La2ZnVO6 (lanthanum zinc vanadium oxide) in R-3, copper-for-zinc substitution (Cu_Zn), substitution level 1/4
functional: r²SCAN
lattice constant a: 5.600 Å
cell parameter along the c axis: 13.30 Å
mean distance between the dopant and its 6 nearest neighbours: 2.108 Å
change in average atomic volume: 0.088 %

Zr2Ti2Cr3N7 (zirconium titanium chromium nitride) in R3m
functional: r²SCAN
lattice constant a: 3.065 Å
cell parameter along the c axis: 51.58 Å

In6AlSb7 (indium aluminum antimonide) in P1
functional: PBEsol
lattice constant a: 6.467 Å
lattice parameter b: 7.917 Å
cell parameter along the c axis: 10.23 Å

zircon-type O4ScV
functional: HSE06
lattice constant a: 6.787 Å
cell parameter along the c axis: 6.109 Å
calculated density: 3.774 g cm⁻³
mean NN distance: 1.768 Å
avg. distance from V to its 4 NNs: 1.694 Å
experimental value: a = 6.779, c = 6.132 Å (powder X-ray diffraction), density = 3600 kg/m³

CsRbY2Se4 (cesium rubidium yttrium selenide) in P-6m2
functional: r²SCAN
lattice constant a: 4.231 Å
cell parameter along the c axis: 16.31 Å

Zr5SnGe2 (zirconium tin germanide) in Fmmm, gallium-for-tin substitution (Ga_Sn), substitution level 1/4
functional: r²SCAN
lattice constant a: 10.18 Å
lattice parameter b: 10.18 Å
cell parameter along the c axis: 12.71 Å
mean distance between the dopant and its 10 nearest neighbours: 2.991 Å
change in average atomic volume: -0.942 %

BaTiV2O8 (barium titanium vanadium oxide) in C2/m, nitrogen-for-oxygen substitution (N_O) (site 1 of 3), substitution level 1/32
functional: r²SCAN
lattice constant a: 8.818 Å
lattice parameter b: 5.578 Å
cell parameter along the c axis: 7.564 Å
mean distance between the dopant and its 2 nearest neighbours: 1.882 Å
change in average atomic volume: 0.839 %

Ba5V5O14 in P-3m1, Nb substituting for V (site 2 of 3), 1 in 5
functional: r²SCAN
lattice constant a: 5.831 Å
cell parameter along the c axis: 12.02 Å
mean distance between the dopant and its 6 nearest neighbours: 2.026 Å
change in average atomic volume: 1.880 %

Cu2HgSnTe4 (copper mercury tin telluride) in I-42m, molybdenum-for-copper substitution (Mo_Cu), substitution level 1/8
functional: r²SCAN
lattice constant a: 6.279 Å
cell parameter along the c axis: 12.52 Å
mean distance between the dopant and its 4 nearest neighbours: 2.613 Å
change in average atomic volume: 1.852 %

Y-Ru-Ga compound YRuGa5 in P4/mmm
functional: r²SCAN
lattice constant a: 4.283 Å
cell parameter along the c axis: 6.872 Å

Al2AsGa2P3 in P3m1
functional: r²SCAN
lattice constant a: 3.890 Å
cell parameter along the c axis: 12.81 Å

ordered GaP0.75As0.25 in Pm, silicon-for-gallium substitution (Si_Ga) (site 1 of 4), substitution level 1/16
functional: r²SCAN
lattice constant a: 6.692 Å
lattice parameter b: 3.857 Å
cell parameter along the c axis: 6.800 Å
mean distance between the dopant and its 4 nearest neighbours: 2.329 Å
change in average atomic volume: -0.779 %

BiLa2N in P4/nmm
functional: r²SCAN
lattice constant a: 4.828 Å
cell parameter along the c axis: 9.551 Å
calculated density: 7.470 g cm⁻³
mean NN distance: 2.629 Å
shortest interatomic distance: 2.269 Å
experimental value: a = 4.806, c = 9.483 Å

Sr2TaRuO6 (strontium tantalum ruthenium oxide) in Fm-3m
functional: r²SCAN
lattice constant a: 7.978 Å

Mo-Ni compound MoNi2 in P6/mmm, cobalt-for-nickel substitution (Co_Ni), substitution level 1/24
functional: PBEsol
lattice constant a: 4.048 Å
cell parameter along the c axis: 2.506 Å
mean distance between the dopant and its 11 nearest neighbours: 2.532 Å
change in average atomic volume: -0.007 %

MgSSeZn in Pm, bromine-for-selenium substitution (Br_Se) (site 3 of 4), with 25% bromine
functional: r²SCAN
lattice constant a: 7.053 Å
lattice parameter b: 4.074 Å
cell parameter along the c axis: 13.08 Å
mean distance between the dopant and its 4 nearest neighbours: 2.790 Å
change in average atomic volume: 3.511 %

MgZn2SSe2 in Imm2, Cl substituting for Se (next to 4 Zn), 1 in 10
functional: r²SCAN
lattice constant a: 4.032 Å
lattice parameter b: 4.024 Å
cell parameter along the c axis: 17.09 Å
mean distance between the dopant and its 4 nearest neighbours: 2.611 Å
change in average atomic volume: 1.625 %

La-Ru compound La3Ru2 in R-3c
functional: r²SCAN
lattice constant a: 7.276 Å
cell parameter along the c axis: 18.75 Å

In4NP3 in Pmm2
functional: r²SCAN
lattice constant a: 4.007 Å
lattice parameter b: 8.098 Å
cell parameter along the c axis: 5.626 Å

AsGa6N3P2 in C222
functional: r²SCAN
lattice constant a: 5.032 Å
lattice parameter b: 14.82 Å
cell parameter along the c axis: 5.014 Å

As3Ge3La10 in P-62m, gallium-for-germanium substitution (Ga_Ge), substitution level 1/6
functional: r²SCAN
lattice constant a: 9.079 Å
cell parameter along the c axis: 6.684 Å
mean distance between the dopant and its 9 nearest neighbours: 3.316 Å
change in average atomic volume: 0.402 %

K2TiO3 in Cmcm, Rb at the K position, 1 of 12 replaced
functional: HSE06
lattice constant a: 10.14 Å
lattice parameter b: 6.990 Å
cell parameter along the c axis: 5.458 Å
mean distance between the dopant and its 5 nearest neighbours: 2.857 Å
change in average atomic volume: 0.892 %

CaAs2 (calcium arsenide) in P21/m
functional: r²SCAN
lattice constant a: 4.428 Å
lattice parameter b: 3.771 Å
cell parameter along the c axis: 8.422 Å
calculated density: 4.537 g cm⁻³
mean NN distance: 2.692 Å
interaxial angle β in the conventional cell: 98.72 °

In3Se4 (indium selenide) in R-3m, hafnium-for-indium substitution (Hf_In) (6-fold site), substitution level 1/12
functional: r2SCAN+D3(BJ)
lattice constant a: 4.030 Å
cell parameter along the c axis: 38.41 Å
mean distance between the dopant and its 6 nearest neighbours: 2.701 Å
change in average atomic volume: 2.088 %

B20 NiSi, cobalt-for-nickel substitution (Co_Ni), substitution level 1/16
functional: r²SCAN
lattice constant a: 4.457 Å
mean distance between the dopant and its 7 nearest neighbours: 2.360 Å
change in average atomic volume: -0.549 %

full-Heusler HfNi2Sn in Fm-3m, scandium-for-hafnium substitution (Sc_Hf), substitution level 1/8
functional: r²SCAN
lattice constant a: 6.227 Å
mean distance between the dopant and its 8 nearest neighbours: 2.745 Å
change in average atomic volume: -0.025 %

Ba-Al compound Ba2Al in P-62m, tin-for-aluminum substitution (Sn_Al) (3-fold site), with 16.7% tin
functional: r²SCAN
lattice constant a: 9.065 Å
cell parameter along the c axis: 5.557 Å
mean distance between the dopant and its 3 nearest neighbours: 3.483 Å
change in average atomic volume: 0.299 %

BiGeTe3 in P-1, gallium-for-germanium substitution (Ga_Ge), substitution level 1/6
functional: PBEsol
lattice constant a: 4.225 Å
lattice parameter b: 6.105 Å
cell parameter along the c axis: 11.94 Å
change in average atomic volume: 0.734 %

NaHf2VF11 in C2/m, Cl substituting for F (site 1 of 5), 1 in 22
functional: r²SCAN
lattice constant a: 9.257 Å
lattice parameter b: 6.704 Å
cell parameter along the c axis: 7.896 Å
mean distance between the dopant and its 2 nearest neighbours: 2.563 Å
change in average atomic volume: 0.492 %

YFe2Ge2 (yttrium iron germanide) in I4/mmm, aluminum-for-iron substitution (Al_Fe), substitution level 1/10
functional: PBEsol
lattice constant a: 3.926 Å
cell parameter along the c axis: 10.19 Å
mean distance between the dopant and its 4 nearest neighbours: 2.465 Å
change in average atomic volume: 1.503 %

Fe4Co4PtNi in Amm2
functional: PBEsol
lattice constant a: 3.519 Å
lattice parameter b: 3.583 Å
cell parameter along the c axis: 17.87 Å
calculated density: 10.51 g cm⁻³
mean NN distance: 2.479 Å
shortest interatomic distance: 2.455 Å

Rh3PtTe8 in C2/m
functional: r²SCAN
lattice constant a: 10.92 Å
lattice parameter b: 7.959 Å
cell parameter along the c axis: 8.779 Å